Calculated properties

PBE predicts that Ga3O6Ti (R3, no. 146) (in the TiIn3O6 lattice) has a calculated band gap Eg of 0.00 eV.
GLLB-SC predicts that t-hafnium oxide (uniaxial strain ∥ [001]: +1%, transverse dimensions constant) has a calculated band gap Eg of 7.84 eV. Measurements on HfO2 (phase not stated) find a band gap of 5.6 eV (approximate, gate dielectric).
PBE gives Hg3SeTe4Zn2 (Imm2, no. 44) (remark: doubtful: the gap is so narrow that the bands may be crossed or inverted) a calculated band gap Eg of 0.14 eV.
rVV10 predicts that CdS6Sn5 (Cmm2, no. 35) has a calculated band gap Eg of 0.17 eV.
HSE06 predicts that Ge2As2Te5 (P-3m1) (at 6 GPa) has a calculated band gap Eg of 0.00 eV.
HSE06 predicts that Ga3ScAl2N6 (P31m) (+1% biaxial strain in the (0001) plane) has a calculated band gap Eg of 3.87 eV.
rVV10 gives CSiSn2 (R3m, no. 160) (pressure: 6 GPa) a calculated band gap Eg of 0.00 eV.
PBE predicts that sodium bismuth titanate (NaBiTi2O6) (P4mm, no. 99) has a calculated band gap Eg of 2.42 eV. When Bi0.5Na0.5TiO3 (rhombohedral perovskite, R3c) is measured, the band gap is 3.3 eV.
r2SCAN predicts that TaS2 (C2/m) has a calculated band gap Eg of 0.00 eV.
PBE+D3 predicts that bismuth phosphate (BiPO4) (Cmcm, no. 63) has a calculated band gap Eg of 3.81 eV. Experimentally, BiPO4 (phase not stated) has an optical gap of 4.2 eV (Tauc-type extrapolation, hydrothermal powder, UV-Vis diffuse reflectance).
PBEsol gives MoRu3 (Imm2, no. 44) (uniaxial strain ∥ [001]: +1.5%, transverse dimensions constant) a calculated band gap Eg of 0.00 eV.
PBE+D3(BJ) gives Sb4S3Te3 (C2/m) (at 1 GPa) a calculated band gap Eg of 0.00 eV.
LDA (VWN) predicts that Chevrel-phase Mo6PbS8 has a calculated band gap Eg of 0.00 eV.
HSE06@PBE predicts that BiF3 (Fm-3m) has a calculated band gap Eg of 5.97 eV.
PBE0@PBE gives anatase-type zirconia a calculated band gap Eg of 6.61 eV. In experiments on ZrO2 (phase not stated), the band gap is 5.8 eV (indirect).
r2SCAN gives hcp Zn (P63/mmc) (+2% uniaxial strain along [0001]) a calculated band gap Eg of 0.00 eV. In experiments on unstrained Zn (P63/mmc), the band gap is 0 eV (a metal, no gap).
PBE0@PBE predicts that InAlPAs (Pmm2) (+3% biaxial strain in the (001) plane, other dimensions held) has a calculated band gap Eg of 1.88 eV.
PBE0 gives MgTiS3 (P4mm) a calculated band gap Eg of 2.73 eV.
HSE06 predicts that Ruddlesden–Popper LaLiO4Ti (ε_biax = -2.25% in the (001) plane, all other strains zero) has a calculated band gap Eg of 4.04 eV.
r2SCAN predicts that BiCdPRu (R3m, no. 160) has a calculated band gap Eg of 0.00 eV.
BLYP gives AlAu2Co (P3m1, no. 156) (pressure: 2.5 GPa) a calculated band gap Eg of 0.00 eV.
PBEsol gives Ni3Pd2PtSi3 (Pm, no. 6) (ε_biax = +2% in the (001) plane, all other strains zero) a calculated band gap Eg of 0.00 eV.
GLLB-SC gives Ca3CdF8 (Pm-3m, no. 221) a calculated band gap Eg of 8.85 eV.
HSE06 gives La4O12Ti3 (R-3, no. 148) a calculated band gap Eg of 4.53 eV. As measured, it has a band gap of 3.9 eV (powder, diffuse reflectance).
HSE06@PBE gives BInN2 (Amm2, no. 38) a calculated band gap Eg of 1.61 eV.
WC gives AlCu3 (P-3m1, no. 164) (pressure: 2 GPa) a calculated band gap Eg of 0.00 eV.
PBE+D3(BJ) predicts that AlB3N3P (P3m1) has a calculated band gap Eg of 0.77 eV.
PBE gives CsF6HfRb (P3m1, no. 156) (+2% [11-20] uniaxial strain) a calculated band gap Eg of 7.03 eV.
B3PW91 gives Ge4SSe3 (Pmm2, no. 25) (pressure: 3 GPa) a calculated band gap Eg of 1.13 eV. Experimentally, GeS0.25Se0.75 (alloy, Pnma) has a band gap of 1.27 eV (nanostructure, diffuse reflectance).
LDA gives Ta3Nb2VN6 (P3) (+2.4% biaxial strain in the (0001) plane, other dimensions held) a calculated band gap Eg of 0.00 eV.
rev-vdW-DF2 predicts that GaInO6Sc2 (P-3m1, no. 164) ((0001)-plane biaxial strain: +1.6%) has a calculated band gap Eg of 1.96 eV.
HSE06@PBE gives 3R-gallium selenide (ε_biax = +1.6% in the (0001) plane, all other strains zero) (remark: doubtful: the step to a band edge, which was taken from another method's bands, may not hold here) a calculated band gap Eg of 0.97 eV. When unstrained GaSe (R3m) is measured, the band gap is 2.01 eV (295 K, photoluminescence peak).